{"compound": "TaWMo3N5", "space_group": "P3m1", "system": "Mn substituting for W, 1 in 4", "method": "SCAN+rVV10", "remark": "doubtful: it includes the strain energy of another functional's geometry", "substitution energy [eV]": -1.40}
{"compound": "HfTa2Mn3", "system": "(110) film, about 9 Å thick, with Re for the outermost Mn", "method": "EV93", "calculated band gap [eV]": 0.00}
{"compound": "IrRhGa8Al2", "space_group": "I422", "method": "r²SCAN", "bulk modulus [GPa]": 107}
{"compound": "HfSc2Pt2Ag3", "space_group": "Amm2", "method": "r²SCAN", "formation energy [eV per atom]": -0.70}
{"compound": "Ga7AlAs8", "space_group": "R3", "system": "indium dopant on a gallium site (In_{Ga}) (site 3 of 3), 1 out of 14", "method": "HSE", "calculated gap between filled and empty levels [eV]": 0.159}
{"compound": "FeGa", "space_group": "R-3m", "lab value": "a = 12.437, c = 7.764 Å (diffraction)", "method": "r²SCAN", "lattice constant a [Å]": 12.47, "lattice constant c [Å]": 7.696}
{"compound": "TaS2H", "space_group": "R3m", "system": "freestanding sheet, thickness of 4 layers", "method": "r2SCAN+D3(BJ)", "remark": "doubtful", "electron affinity [eV]": 4.18}
{"compound": "In2Ga3PSb4", "space_group": "R3m", "system": "(11-20) surface, 8.7 Å film", "method": "r²SCAN", "electron affinity [eV]": 3.86}